Crystal & Symmetry & experiment & Theory & Remark & Result \\
\hline
MgRhAg2 & P4/mmm, No. 123 & - & DFT-r2SCAN & - & E_form -0.14 eV per atom \\
Li3Sc3HfSe8 & R-3m, No. 166 & - & DFT-r2SCAN & - & 3d-projected electron count per Sc site in the occupied bands 1.6; 5d-projected electron count per Hf site in the occupied bands 2.6; 4p-projected electron count per Se site in the occupied bands 4.8; occupied Se 4p band centre relative to the VBM -2.31 eV \\
ScMgGa4 & Immm, No. 71 & - & DFT-r2SCAN & - & electric field gradient (EFG) Vzz at scandium nuclei 1.62 ×10²¹ V/m²; EFG asymmetry (Sc) 0.36; unsigned quadrupole coupling constant (QCC) of Sc 8.64 MHz; maximum scandium nuclear quadrupole resonance (NQR) frequency 1.83 MHz; electric field gradient (EFG) Vzz at magnesium nuclei 1.50 ×10²¹ V/m²; EFG asymmetry (Mg) 0.31 \\
K2SnSi3O9 & R3, No. 146 & - & DFT-r2SCAN & - & Pugh's ductility index (B/G) 1.14; longitudinal sound velocity 5.80 km/s; transverse speed of sound 3.69 km/s; Debye velocity 4.06 km/s; T_Debye 493 K; minimum phonon thermal conductivity 1.2 W/mK \\
TiMo2Cr & F-43m & - & DFT-r2SCAN & - & net magnetic moment μ 0.00 μB per atom \\
K2PdC2 & P-3m1 & - & DFT-r2SCAN & - & nearest-neighbour C–C distance 1.26 Å; closest Pd–C contact distance 2.00 Å; closest K–C contact distance 3.00 Å \\
RbScSnI6 & P312, No. 149 & - & r²SCAN with spin–orbit coupling & - & valence-band spin splitting 150 meV; conduction-band spin splitting 16 meV \\
W7Mo5 & C2/m, No. 12 & - & DFT-r2SCAN & - & D(EF) 0.41 per eV per atom \\
Li2TiN2 & P-3m1, No. 164 & - & DFT-r2SCAN & - & energy above the hull (EAH) 22 meV per atom; cohesive energy Ec 4.71 eV per atom; ρ 3.41 g/cm3 \\
BaCuAs2 & Cmcm, No. 63 & - & DFT-r2SCAN & - & mean Ba Bader volume 25.5 Å^3; mean Cu Bader volume 14.6 Å^3; mean As Bader volume 25.6 Å^3 \\
VO2(B) & C2/m, No. 12 & VO2 (C2/m): bulk modulus = 129.1 GPa (nanostructure, X-ray diffraction in a diamond anvil cell) & r²SCAN+U & - & normalized volume derivative of the magnetic moment, (V/M)(dM/dV) 0.38; B 174 GPa \\
Tb3Al2 & P42/mnm, No. 136 & - & DFT-r2SCAN & metallic, and in good metals electrons carry most of the heat & Pugh's ductility index (B/G) 1.61; longitudinal sound velocity 4.06 km/s; transverse speed of sound 2.37 km/s; Debye velocity 2.63 km/s; T_Debye 264 K; minimum phonon thermal conductivity 0.56 W/mK \\